First-principles data

We ran DFT (PBE) on Co4Ni3Cu [Pmmm] (at 2 GPa) and found that its density of states within about 0.2 eV of the Fermi level is 1.174 states/eV per atom, its spin polarisation near the Fermi level is -73.20 % and its largest spin moment on one atom is 1.763 μB. We ran DFT (PBE) on B-phase VO<sub>2</sub> (+3.6% [010]/[001] shear strain) and found that its density of states within about 0.4 eV of the Fermi level is 0.384 states/eV per atom, its spin polarisation near the Fermi level is 95.17 % and its largest spin moment on one atom is 1.269 μB. We ran DFT (PBEsol) on Sn2PbSi5 [P-42m] (remark: doubtful: differences from other cells or methods may come from unequal k-meshes, smearings or other settings) and found that its elastic constant C44 is 48.27 GPa. When ZrMoN<sub>2</sub> [P-6m2] ((0001) plane strained biaxially by +1.5%, remaining dimensions unchanged) is calculated with DFT (PBE), the density of states within about 0.2 eV of the Fermi level is 0.254 states/eV per atom and the mean Fermi velocity is 2.300 10⁵ m/s. We ran DFT (PBE) on Te<sub>2</sub>SeO<sub>9</sub> [P-3m1] (under an applied pressure of 16 GPa) (remark: doubtful) and found that its lattice constant a is 5.176 Å, its lattice constant c is 6.339 Å, its mean distance to the nearest neighbour is 1.801 Å, its shortest distance from Se to its first shell of neighbours is 1.759 Å and its longest distance from Se to its first shell of neighbours is 1.759 Å. We ran SevenNet-0 (machine-learned potential) on RhPtO<sub>4</sub> [Pmmm] and found that its lowest optical phonon at the zone centre (negative if imaginary) is -39.59 cm⁻¹. When CPb<sub>3</sub> [P-4m2] is calculated with rSCAN, the calculated band gap is 0.00 eV. When NaLaHf<sub>2</sub>O<sub>6</sub> [P4/mmm] (at the lattice parameters of NaLaTi<sub>2</sub>O<sub>6</sub>) is calculated with PBEsol+U, the electron effective mass is 0.50 m_e. We ran rigid-ion Morse (force field) on ZnSnO<sub>3</sub> [R32] and found that its shear modulus (Hill average) is 75.69 GPa, its Young's modulus (Hill average) is 196.2 GPa, its elastic constant C11 is 268.9 GPa, its elastic constant C12 is 112.9 GPa, its elastic constant C13 is 97.86 GPa and its elastic constant C33 is 286.0 GPa. We ran GW (G0W0@PBE) on InGaN<sub>2</sub> [P-4m2] and found that its calculated smallest direct gap is 0.787 eV. As measured, In0.5Ga0.5N (alloy, wurtzite, P63mc) has a band gap of 1.75 eV (film, 295 K, optical absorption). When cubic perovskite SrFeO<sub>3</sub> [Pm-3m] is calculated with r2SCAN meta-GGA, the magnetic moment is 0.76 μB/atom. In the lab, it shows a saturation moment per atom of 0.7 μB (in a saturating field, 4 K, pulsed-field magnetization along [111]). When Co<sub>3</sub>Ni<sub>2</sub>Si<sub>10</sub> [R-3m] (-2.4% equibiaxial strain in (11-20)) is calculated with DFT (PBE), the lattice constant c is 45.60 Å, the density is 5.058 g/cm³, the mean distance to the nearest neighbour is 2.264 Å, the shortest distance from Co to its first shell of neighbours is 2.227 Å, the longest distance from Co to its first shell of neighbours is 2.335 Å and the strain normal to the (11-20) plane is 1.862 %. We ran PET-OMAD-S (machine-learned potential) on AuGaO<sub>2</sub> [P6<sub>3</sub>/mmc] (at the lattice parameters of AgGaO<sub>2</sub>) and found that its elastic constant C44 is 34.37 GPa, its Poisson's ratio (Hill average) is 0.335, its longitudinal speed of sound in a polycrystal is 4.895 km/s, its transverse speed of sound in a polycrystal is 2.438 km/s and its elastic Debye temperature is 356.4 K. When Li<sub>4</sub>AsH [I4<sub>1</sub>/a] (under uniaxial strain of -2.25% in the [001] direction, other dimensions fixed) is calculated with HSE06@PBE, the calculated smallest direct gap is 2.053 eV. When Si<sub>2</sub>CGe [Cm] (uniaxially strained by +3% along [100]) is calculated with DFT (PBE), the density of states within about 0.4 eV of the Fermi level is 0.199 states/eV per atom, the energy relative to the unstrained cell is 7.151 meV/atom and the uniaxial stress, positive in tension is 5.161 GPa. We ran DFT (PBEsol) on Li<sub>2</sub>BiNbO<sub>6</sub> [R-3] and found that its elastic constant C33 is 207.2 GPa, its elastic constant C44 is 90.54 GPa, its Poisson's ratio (Hill average) is 0.247, its longitudinal speed of sound in a polycrystal is 6.149 km/s, its transverse speed of sound in a polycrystal is 3.564 km/s and its elastic Debye temperature is 526.3 K. When MoSSe [P-6m2] is calculated with PBE+D3(BJ), the lowest optical phonon at the zone centre (negative if imaginary) is 33.47 cm⁻¹. When TiRu<sub>3</sub>Al<sub>6</sub> [Amm2] is calculated with rev-vdW-DF2, the density of states within about 0.2 eV of the Fermi level is 0.420 states/eV per atom. When In<sub>4</sub>PAsSb<sub>2</sub> [C2] is calculated with DFT (PBE), the calculated band gap is 0.00 eV. When Sr2FeI6 [Fm-3m] is calculated with PET-OMat-S (machine-learned potential), the lowest optical phonon at the zone centre (negative if imaginary) is -58.56 cm⁻¹. When SrPbZrSnO<sub>6</sub> [Pm] is calculated with SevenNet-l3i5 (machine-learned potential), the volume is 14.6 Å³/atom. When Bi [Im-3m] is calculated with PET-OMAD-S (machine-learned potential), the bulk modulus is 58 GPa. When Bi (R-3m) is measured, the bulk modulus is 31.5 GPa (298 K, isothermal). When CsLiSO [P3m1] is calculated with r2SCAN0, the calculated band gap is 2.83 eV. We ran PBE+D3(BJ) on Li<sub>3</sub>Ag [P6<sub>3</sub>/mmc] and found that its density of states within about 0.2 eV of the Fermi level is 0.343 states/eV per atom, its shear modulus (Hill average) is 15.83 GPa, its Young's modulus (Hill average) is 40.51 GPa, its elastic constant C11 is 50.56 GPa, its elastic constant C12 is 23.67 GPa and its elastic constant C13 is 15.55 GPa.